Simulation summary

With vdW-DF3-opt2, we obtain for sodium metaborate (#36) (+1.5% uniaxial strain along [010]) a mean atomic volume of 13 A^3/atom. Experiment gives unstrained NaBO2 (R-3c) a volume of 11.08 Å³/atom (diffraction).
With rigid-ion Morse (force field), we obtain for wurtzite ZnO (P63mc) (+2.4% biaxial strain in the (10-10) plane) a mean atomic volume of 12 A^3/atom. In the lab, unstrained ZnO (P63mc) shows a volume of 11.90 Å³/atom (293 K, diffraction).
With DFT-r2SCAN, we obtain for Sc4ZrC4 (I4/m) a mean atomic volume of 14 A^3/atom.
With DFT-PBEsol, we obtain for VRu2 (#71) (-1.6% biaxial strain in the (100) plane) a mean atomic volume of 13 A^3/atom.
With PET-MAD-S 1.6+D3(BJ) (machine-learned potential), we obtain for ordered Mg0.25Cd0.75S0.25Te0.75 (#6) a mean atomic volume of 31 A^3/atom.
Calculations on ordered Ta1.5Nb0.5TiC3 (#156) with HISS yield a mean atomic volume of 11 A^3/atom.
With DFT-r2SCAN, we obtain for ordered RbLiZn0.5Cd0.5Se2 (#21) a mean atomic volume of 26 A^3/atom.
Calculations on Ga2AlB2N5 (#44) (at 2 GPa) with rVV10 yield a mean atomic volume of 9 A^3/atom.